DFT results

Task: estimate the DFT-r2SCAN result for rhombohedral Mg<sub>3</sub>Zr<sub>4</sub>Al<sub>9</sub> (No. 160) (ISPIN = 1).
Answer: calculated energy band gap 0.00 eV

Task: estimate the r2SCAN+U result for tetragonal manganese(II) oxide (MnO) (No. 119).
Answer: calculated energy band gap 0.91 eV
Experiment gives MnO (Fm-3m) a band gap of 3.7 eV.

Q: What does DFT-HSE06 give for trigonal Cs<sub>3</sub>AcV<sub>2</sub>O<sub>8</sub> (No. 164)?
A: The calculated energy band gap is 5.14 eV.

Q: What does GW (G0W0@r2SCAN) give for orthorhombic Ba<sub>2</sub>SrPb<sub>2</sub>O<sub>7</sub> (No. 36) (start: r²SCAN)?
A: The calculated energy band gap is 2.06 eV.

Q: What does DFT-HSE06 give for trigonal rubidium hexafluorozirconate (Rb<sub>2</sub>ZrF<sub>6</sub>) (No. 164)?
A: The calculated energy band gap is 9.14 eV.

Q: What does DFT-HSE06 give for hexagonal NaZnAs (No. 187)?
A: The calculated energy band gap is 0.76 eV.

Q: What does DFT-HSE06 give for Tl2AuNbO4 (Amm2)?
A: The calculated energy band gap is 2.37 eV.

Q: What does DFT-HSE06 give for RbBe2CN3 (C2/c)?
A: The calculated energy band gap is 2.43 eV.

Task: estimate the an optimally tuned hybrid result for δ-potassium hexafluoroaluminate.
Answer: calculated energy band gap 12.25 eV

Task: estimate the DFT-PBE result for monoclinic europium orthosilicate (Eu<sub>2</sub>SiO<sub>4</sub>) (No. 12).
Answer: calculated energy band gap 0.15 eV
In the lab, Eu2SiO4 (P21/c) shows a band gap of 2.5 eV (295 K, optical absorption edge).

Task: estimate the DFT-HSE06 result for tetragonal BaHfCl<sub>6</sub> (No. 84).
Answer: calculated energy band gap 5.32 eV

Task: estimate the DFT-PBE result for monoclinic FeCrVO<sub>7</sub> (No. 6).
Answer: calculated energy band gap 1.22 eV

Q: What does DFT-r2SCAN give for monoclinic KCuCd<sub>3</sub>S<sub>4</sub> (No. 8)?
A: The calculated energy band gap is 0.92 eV.

Task: estimate the DFT-HSE06 result for NaSnN (P63mc).
Answer: calculated energy band gap 1.72 eV

Task: estimate the DFT-HSE06 result for monoclinic germanium difluoride (GeF<sub>2</sub>) (No. 14).
Answer: calculated energy band gap 4.23 eV

Task: estimate the PBE0 result for PbLuAgF6 (P-3).
Answer: calculated energy band gap 6.10 eV

Task: estimate the HSEsol result for monoclinic Ba<sub>2</sub>SiTeS<sub>3</sub> (No. 11).
Answer: calculated energy band gap 3.16 eV

Task: estimate the DFT-HSE06 result for trigonal MgB<sub>2</sub>C<sub>2</sub> (No. 164).
Answer: calculated energy band gap 3.02 eV

Task: estimate the DFT-HSE06 result for orthorhombic Rb<sub>2</sub>AgP (No. 63).
Answer: calculated energy band gap 1.81 eV

Q: What does DFT-r2SCAN give for MgWN2 (P63/mmc)?
A: The calculated energy band gap is 1.18 eV.

Q: What does DFT-r2SCAN give for hexagonal Th<sub>7</sub>Os<sub>3</sub> (No. 186)?
A: The calculated energy band gap is 0.00 eV.
Experimentally, it has a band gap of 0 eV (D10_2, a metal, no gap).

Task: estimate the DFT-r2SCAN result for β-YF3-type ytterbium fluoride.
Answer: calculated energy band gap 1.07 eV

Task: estimate the DFT-r2SCAN result for monoclinic BaBi<sub>2</sub>O<sub>4</sub> (No. 11).
Answer: calculated energy band gap 2.17 eV

Task: estimate the DFT-PBE result for tetragonal Ti<sub>4</sub>PtCd (No. 123).
Answer: calculated energy band gap 0.00 eV

Task: estimate the r2SCAN+U result for orthorhombic CdCrF<sub>5</sub> (No. 71).
Answer: calculated energy band gap 3.24 eV

Task: estimate the DFT-r2SCAN result for monoclinic Rb<sub>2</sub>Mn<sub>5</sub>O<sub>10</sub> (No. 12).
Answer: calculated energy band gap 0.79 eV

Q: What does rev-vdW-DF2 give for monoclinic TlInTeSe (No. 8)?
A: The calculated energy band gap is 1.25 eV.

Q: What does r2SCAN+rVV10 give for orthorhombic CsYHgSe<sub>3</sub> (No. 63)?
A: The calculated energy band gap is 1.85 eV.
In the lab, CsYHgSe3 (Cmcm) shows an optical gap of 2.54 eV (orthorhombic, single crystal, (001) face).

Q: What does DFT-HSE06 give for tetragonal K<sub>2</sub>NaCoCl<sub>6</sub> (No. 87)?
A: The calculated energy band gap is 3.19 eV.

Task: estimate the r2SCAN+U result for hexagonal Mn<sub>3</sub>Fe<sub>2</sub>F<sub>12</sub> (No. 177).
Answer: calculated energy band gap 2.29 eV

Task: estimate the r2SCAN+rVV10 result for monoclinic AuO (No. 12).
Answer: calculated energy band gap 0.15 eV

Q: What does r2SCAN+rVV10 give for TcSI (I-4m2)?
A: The calculated energy band gap is 0.00 eV.